DFT results

Formula  Symmetry  Case  Theory  Remark  Result  measured
MgZnO2  Pmn21  -0.8% biaxial strain in the (001) plane  DFT-PBE  without LO-TO splitting  maximum zone-center phonon frequency (no LO-TO splitting) 539 1/cm  -
galena (PbS)  Fm-3m  R3m starting geometry  DFT-PBE  -  formation enthalpy -0.64 eV/atom  formation enthalpy = -98.6 kJ/mol (B1, 298.15 K)
Ga1 In3 S1 Se3  -  atomically thin sheet, +1.2% equibiaxial in-plane strain  HSE06@PBE  -  calculated electronic band gap 1.97 eV  -
B4 Ru1  Pnnm  -2.4% [100] uniaxial strain  DFT-PBE  -  energy relative to the unstrained structure 3.795 meV per atom; stress along the uniaxial loading direction (positive for tension) -6.583 GPa  -
wurtzite GaAs  -  -  PET-OMAD-S (machine-learned potential)  without LO-TO splitting  maximum zone-center phonon frequency (no LO-TO splitting) 254 1/cm  GaAs (P63mc): highest zone-centre phonon = 267 cm⁻¹ (nanostructure, Raman scattering at room temperature)
Hf1 Si4 Ti3  Pm  -  DFT-PBE  -  formation enthalpy -0.77 eV/atom  -
Ba1 Cr2 O6 Sn1  P4/mmm  -  DFT-PBEsol  -  cell volume per atom 11.3 Å3/atom  -
Co1 Ru1  P3m1  -  PW91  -  density of states N(E) averaged over approximately EF ± 0.2 eV 1.018 states/eV per atom; spin polarisation near the Fermi level -11.35 %; max. atomic spin moment ms 1.451 Bohr magnetons  -
As1 Ga4 N2 P1  I-42m  ε_biax = +3% in the (110) plane  DFT-PBEsol  -  energy relative to the unstrained structure 17.63 meV per atom; average in-plane stress (tensile positive) 5.885 GPa  -
pyrite-type SnO2  Pa-3  -1% biaxial strain in the (111) plane  CHGNet 0.3.0 (machine-learned potential)  -  energy relative to the unstrained structure 2.047 meV per atom; average in-plane stress (tensile positive) -3.091 GPa  -
Cd1 Cl2  R-3m  -2% [11-20] uniaxial strain  PET-OMat-S+D3(BJ) (machine-learned potential)  -  cell volume per atom 25.0 Å3/atom  unstrained Cd1 Cl2 (R-3m): volume = 24.94 Å³/atom (diffraction)
Ge1 Hf1 O4  I-4m2  -  DFT-PBE  doubtful  hole effective mass (harmonic mean over directions) 3.972 m₀  -